Computed values

YRhInAl$_{4}$ in P4/mmm
functional: SevenNet-l3i5 (machine-learned potential)
C44: 42.79 GPa
Poisson's ratio from the Hill-averaged bulk and shear moduli: 0.319
speed of sound (longitudinal, polycrystalline): 5.332 km/s
shear sound speed (polycrystalline): 2.746 km/s
elastic Debye temperature θ$_{D}$: 342.4 K

LaGaSe$_{2}$ in Pm
functional: HISS
calculated band-gap energy: 0.97 eV

MgHfN$_{2}$ in I4$_{1}$/amd
functional: MACE-MPA-0 (machine-learned potential)
remark: without LO-TO splitting
highest optical phonon frequency at Γ: 481 cm^-1

ferroelectric lithium metatantalate
functional: r2SCAN meta-GGA
lattice parameter along the a axis: 5.137 Å
lattice constant c: 13.80 Å
ρ: 7.453 g cm⁻³
average nearest-neighbor distance: 1.936 Å
shortest bond length from Ta to its first coordination sphere: 1.911 Å
largest Ta–ligand distance in the first coordination shell: 2.073 Å
measured: a = 5.154, c = 13.776 Å (ferroelectric rhombohedral R3c, 300 K, hexagonal setting, neutron powder diffraction), density = 7.45 g/cm³ (3m, single crystal)

Rb$_{2}$KTlI$_{4}$ in P2/m
functional: revTPSS
remark: doubtful
electron effective mass: 0.54 mₑ

GeSb2Se4 in R-3m, -0.75% uniaxial strain along [0001]
functional: rVV10
minimum optical phonon frequency ω$_{min}$ at the Γ point (imaginary modes negative): -26.21 cm^-1

TiTaC$_{2}$ in P$\bar{3}$m1
functional: r2SCAN meta-GGA
e-ph resistivity at 300 K (I ∥ ab): 28.55 μΩ-cm
300 K lattice-scattering resistivity along c: 25.71 μΩ-cm
electron-phonon coupling constant λ: 0.659
electron MFP at 300 K: 5.306 nm

GeSi$_{8}$C in R3m, +0.5% biaxial strain in the (10-10) plane
functional: HSE06 hybrid DFT
volume per atom: 18.5 Å3/atom

LaNiCuSi in P$\bar{6}$m2
functional: DFT (PBEsol)
volume per atom: 17.6 Å3/atom

CdHg$_{2}$Zn$_{2}$Te$_{5}$ in R3m
functional: r2SCAN meta-GGA
volume per atom: 32.6 Å3/atom

CaMgAsI in R-3m
functional: mBEEF
hole effective mass (harmonic mean over directions): 0.575 mₑ

CuInTe2 in I-42d, -1.5% biaxial strain in the (110) plane, other dimensions held
functional: PET-OMAD-S (machine-learned potential)
minimum optical phonon frequency ω$_{min}$ at the Γ point (imaginary modes negative): 42.05 cm^-1